Measurements on unstrained InSb (F-43m) find a volume of 33.85 Å³/atom (diffraction). Calculations on rock-salt InSb [Fm-3m] (+1.5% biaxial strain in the (001) plane) with PBEsol yield a cell volume per atom of 28.1 Å3/atom. With PBE+D3(BJ), we obtain for Mg3ZnO4 [R-3m, no. 166] (-0.5% uniaxial deformation along [0001]) a cell volume per atom of 9.4 Å3/atom. Calculations on W3ZrSe8 [Pmm2] (-1% uniaxial strain along [001]) with GFN1-xTB (tight binding) yield a cell volume per atom of 19.9 Å3/atom. Calculations on CrIr3 [Pm-3m, no. 221] with PET-OMat-S (machine-learned potential) yield a cell volume per atom of 13.9 Å3/atom. Measurements on S (Fddd) find a volume of 26.15 Å³/atom (293 K, diffraction). Calculations on S [Pm-3m, no. 221] with PET-OMat-S (machine-learned potential) yield a cell volume per atom of 17.2 Å3/atom. Calculations on Sb6TeSe5 [P3m1, no. 156] with optB88-vdW yield a cell volume per atom of 30.2 Å3/atom. With r2SCAN+D3(BJ), we obtain for Sn5MgO6 [P4mm, no. 99] (-0.8% (001) biaxial strain) a cell volume per atom of 17.1 Å3/atom. In the lab, GaAs (F-43m) shows a volume of 22.59 Å³/atom (diffraction). Calculations on zinc-blende GaAs [F-43m, no. 216] with GFN1-xTB (tight binding) yield a cell volume per atom of 24.1 Å3/atom. Calculations on MgLiSn [F-43m, no. 216] with PBE yield a cell volume per atom of 22.1 Å3/atom. With MACE-MPA-0 (machine-learned potential), we obtain for ScTaO4 [Cmc21, no. 36] (pressure: 10 GPa) a cell volume per atom of 12.1 Å3/atom. In experiments on Ta2O5 (Pmmm), the volume is 12.73 Å³/atom (diffraction). Calculations on Ta2O5 [Pbam, no. 55] with MACE-MPA-0+D3(BJ) (machine-learned potential) (remark: doubtful: it relaxed to a cell whose proportions differ from the given one's by over 8%) yield a cell volume per atom of 16.6 Å3/atom. Calculations on CdZnS2 [P3m1, no. 156] (-2.4% uniaxial deformation along [1-100]) with PBE+D3(BJ) yield a cell volume per atom of 22.3 Å3/atom. With PBE+D3(BJ), we obtain for TiReS3Te [P3m1, no. 156] a cell volume per atom of 19.7 Å3/atom. As measured, YN (Fm-3m) has a volume of 14.65 Å³/atom (diffraction). With SCAN, we obtain for rock-salt YN a cell volume per atom of 14.6 Å3/atom. Calculations on Cs2CdSeSO6 [R3m, no. 160] (pressure: 3 GPa) with CHGNet 0.3.0 (machine-learned potential) yield a cell volume per atom of 17.4 Å3/atom. With SevenNet-l3i5+D3(BJ) (machine-learned potential), we obtain for Cu2InAlS4 [I-4, no. 82] a cell volume per atom of 19.4 Å3/atom. With PBEsol, we obtain for Ba2CaNb3O9 [Cmmm] (+1% uniaxial strain along [100]) a cell volume per atom of 13.3 Å3/atom. Calculations on AuAg8In2Sb [Amm2] with PBE yield a cell volume per atom of 19.5 Å3/atom. Measurements on unstrained SiO2 (C2221) find a volume of 15.08 Å³/atom (diffraction). Calculations on SiO2 [C2221, no. 20] (+3% uniaxial deformation along [001]) with r²SCAN yield a cell volume per atom of 15.4 Å3/atom. As measured, AlAs (F-43m) has a volume of 22.67 Å³/atom (diffraction). With GFN1-xTB (tight binding), we obtain for wurtzite AlAs a cell volume per atom of 21.7 Å3/atom. Calculations on Zn2CdS3 [Cmc21, no. 36] with MACE-MPA-0 (machine-learned potential) yield a cell volume per atom of 22.0 Å3/atom. As measured, PbO (P4/nmm) has a volume of 19.67 Å³/atom (182 K, diffraction). Calculations on PbO [P42/mmc, no. 131] with r²SCAN yield a cell volume per atom of 19.7 Å3/atom. In the lab, K3InCl6 (P21/c) at ambient pressure shows a volume of 27.65 Å³/atom (295 K, diffraction). With PBEsol, we obtain for K3InCl6 [Fm-3m, no. 225] (pressure: 4.5 GPa) a cell volume per atom of 26.9 Å3/atom. With PET-OMat-S (machine-learned potential), we obtain for Ta2NbGe6 [C222] a cell volume per atom of 16.5 Å3/atom. With PBE, we obtain for HfRuN2 [P-6m2, no. 187] a cell volume per atom of 11.2 Å3/atom. Calculations on MoSeTe [P63mc, no. 186] with vdW-DF-cx yield a cell volume per atom of 22.7 Å3/atom. Calculations on Bi2TiAlO6 [P4/mmm] (at 3 GPa) with PBE yield a cell volume per atom of 11.6 Å3/atom. Calculations on Tl3VSe4 [I-43m, no. 217] with PBE yield a cell volume per atom of 30.7 Å3/atom. Calculations on HfVN2 [P-6, no. 174] with PBEsol yield a cell volume per atom of 10.7 Å3/atom. With PET-OMat-S+D3(BJ) (machine-learned potential), we obtain for InB3N3P [Pmm2] a cell volume per atom of 12.6 Å3/atom. With LDA, we obtain for Mo3ReS8 [Imm2] (+2.4% uniaxial strain along [100]) a cell volume per atom of 16.9 Å3/atom. As measured, Be (P63/mmc) at ambient pressure has a volume of 8.11 Å³/atom (diffraction). With PET-OMAD-S (machine-learned potential), we obtain for Be [P63/mmc, no. 194] (pressure: 8 GPa) a cell volume per atom of 7.4 Å3/atom.